First-principles data

Compound; Symmetry; Case; observed; Functional; Remark; Result
Ga8Sr3; C2/m; Si dopant on a Ga site (site 2 of 4), 1 out of 24; -; r2SCAN; -; electronic density of states near the Fermi level (within about 0.4 eV) 0.318 states/eV per atom
Fe11Si5; Pm-3m; -; -; PBEsol; doubtful: the average over energy may be far from the value at the Fermi level itself, and can even change the other way; spin polarization near the Fermi level 39.64 %
SnTa2; I4/mmm; Pb dopant on a Ta site, 1 out of 18; -; PBEsol; -; substitutional energy 2.42 eV
AlGa3P4; I212121; In dopant on an Al site, 1 out of 4; -; optB88-vdW; doubtful: it includes the strain energy of another functional's geometry; substitutional energy 1.33 eV
L12 TiNi3; Pm-3m; -; -; r2SCAN; doubtful: the average over energy may be far from the value at the Fermi level itself, and can even change the other way; electronic density of states near the Fermi level (within about 0.4 eV) 0.721 states/eV per atom
W2S2SeTe; Cm; two-dimensional crystal, N = 2 layers; -; MS-B86bl; -; CBM effective mass 0.43 m_0
Pd2Si; P31m; -; -; TM; -; electronic density of states near the Fermi level (within about 0.4 eV) 0.210 states/eV per atom
GaFe2Mn; Fm-3m; (110)-oriented surface, 6.0 Å slab; -; PBEsol+DMFT; not the ground state; "largest paramagnetic-state d-shell local moment at long times 2.649 Bohr magnetons; largest equal-time local magnetic moment of any d shell 3.078 Bohr magnetons"
In2AuCa; Cmcm; -; -; vdW-DF-cx; doubtful: it includes the strain energy of another functional's geometry; formation enthalpy -0.56 eV per atom
ScMo2In4; I4/mmm; -; -; PBEsol; -; "electronic density of states near the Fermi level (within about 0.4 eV) 0.596 states/eV per atom; G_VRH 48.79 GPa; polycrystalline Young's modulus (Hill) 129.2 GPa; elastic modulus C11 163.6 GPa; elastic modulus C12 133.0 GPa; elastic modulus C13 69.68 GPa"
MoWGe2; P-6m2; -; -; HSE06; -; "electronic density of states near the Fermi level (within about 0.2 eV) 0.259 states/eV per atom; mean Fermi velocity ⟨vF⟩ 5.415 10⁵ m/s"
Pb5Sr3O8; Cm; -; -; rev-vdW-DF2; -; formation enthalpy -1.87 eV per atom
GaRhZr4; I422; (100)-oriented surface, 9.9 Å slab; -; HSE12; doubtful: it includes the strain energy of another functional's geometry; surface energy 1.93 J m-2
Au3Na2KAsP; R3m; -; -; HSE06; -; calculated bandgap energy 0.84 eV
PtIrTe6; R-3; -; -; PBEsol; -; frequency of the lowest Γ-point optical mode (negative values denote imaginary frequencies) 62.48 cm⁻¹
SrBaLi2Sb2; P-3m1; (11-20)-oriented surface, 9.7 Å slab; -; TASK; -; ionisation energy 3.23 eV
CuLa3O6; P2/m; -; -; EV93; doubtful; CBM effective mass 1.99 m_0
InBi3S6; Cm; I dopant on a S site (site 3 of 6), 1 out of 18; -; HSE06+D3(BJ); -; "calculated max. energy gap near EF 1.494 eV; calculated ε(lowest unoccupied) − ε(highest occupied) 0.000 eV"
Al2InTi3; P4/mmm; (110)-oriented surface, 8.1 Å slab; -; r2SCAN; -; electronic density of states near the Fermi level (within about 0.2 eV) 1.066 states/eV per atom
Ga2Al3As4Sb; Imm2; -; -; PET-MAD-S 1.6 (machine-learned potential); -; compression modulus 64 GPa
Al9Co2Y3; Immm; neutral missing Al atom (10-fold site), 28-atom supercell; -; TM; -; electronic density of states near the Fermi level (within about 0.4 eV) 0.506 states/eV per atom
Ga7P2As4Sb; Cm; neutral As-on-Ga antisite (site 2 of 7), 42-atom supercell; -; HSEsol; -; "calculated max. energy gap near EF 0.377 eV; calculated ε(lowest unoccupied) − ε(highest occupied) 0.377 eV"
TaWS4; Pmmn; neutral S vacancy (next to 2 Ta and 1 W), 24-atom cell, from the pure elements; -; r2SCAN+SOC; doubtful: it includes the strain energy of another functional's geometry; energy of formation 3.06 eV
scheelite-type zirconium orthosilicate; -; Ru dopant on a Zr site, 1 out of 4; undoped ZrSiO4 (I41/amd): band gap = 7.1 eV (estimate from synchrotron-excited luminescence spectra); GW (G0W0 from HSE06); doubtful; calculated max. energy gap near EF 2.512 eV
Ga3NiRu2Zr3; P-62m; (10-10)-oriented surface, 12.3 Å slab; -; optPBE-vdW; doubtful: it includes the strain energy of another functional's geometry; surface energy 2.01 J m-2
RhZrMg2; P4mm; (110)-oriented surface, 9.2 Å slab; -; rMS-RPBEl; -; workfunction 3.72 eV
MnRbFrF5; Pmmm; Cl dopant on a F site (5-fold site), 1 out of 20; -; r2SCAN; -; "net spin magnetisation per cell 0.000 Bohr magnetons; largest single-site spin moment (m_max) 3.401 Bohr magnetons"
MnB; Cmcm; (001) surface, 17.6 Å film; -; r2SCAN+rVV10; -; surface energy 3.24 J m-2
Ga3Cu2Sc3; Cmcm; Lu dopant on a Sc site (next to 4 Cu, 7 Ga and 4 Sc), 1 out of 18; -; HLE17; -; electronic density of states near the Fermi level (within about 0.4 eV) 0.783 states/eV per atom
PGO; P3; -; -; MACE-MPA-0 (machine-learned potential); -; formation enthalpy -1.60 eV per atom
SnZrS4; Cm; two-dimensional crystal, N = 4 layers; -; HSE06+D3; -; calculated min. direct gap 1.768 eV
Ag3Sc2Mg2; R-3m; (10-11)-oriented surface, 8.1 Å slab; -; PBEsol; -; calculated bandgap energy 0.00 eV